Simulation summary

Q: What does r2SCAN give for Mg2OsH6 [R-3]?
A: The frequency of the most intense infrared-active mode is 1885 1/cm, the IR intensity of the strongest mode is 1939 km/mol per formula unit, the total IR intensity per unit volume is 65.05 km/mol per Å³, the relative contribution of the strongest band to the total infrared intensity is 41 % and the frequency of the highest optical mode at q = 0 neglecting LO–TO splitting is 2145 1/cm.

Task: estimate the r2SCAN result for KNa2Li(SO4)2 [P-3].
Answer: frequency of the most intense infrared-active mode 1096 1/cm, IR intensity of the strongest mode 2855 km/mol per formula unit, total IR intensity per unit volume 38.71 km/mol per Å³, relative contribution of the strongest band to the total infrared intensity 44 % and frequency of the highest optical mode at q = 0 neglecting LO–TO splitting 1214 1/cm

Q: What does PBEsol give for CsRbCoH5 [P2_1/m]?
A: The frequency of the most intense infrared-active mode is 1278 1/cm, the IR intensity of the strongest mode is 3411 km/mol per formula unit, the total IR intensity per unit volume is 63.44 km/mol per Å³, the relative contribution of the strongest band to the total infrared intensity is 40 % and the frequency of the highest optical mode at q = 0 neglecting LO–TO splitting is 1853 1/cm.

Task: estimate the r2SCAN result for double perovskite Pb2MgTeO6 [R-3].
Answer: frequency of the most intense infrared-active mode 282 1/cm, IR intensity of the strongest mode 2127 km/mol per formula unit, total IR intensity per unit volume 66.12 km/mol per Å³, relative contribution of the strongest band to the total infrared intensity 25 % and frequency of the highest optical mode at q = 0 neglecting LO–TO splitting 746 1/cm
As measured, Pb2MgTeO6 (Fm-3m) has a highest zone-centre phonon of 761 cm⁻¹ (powder, Raman).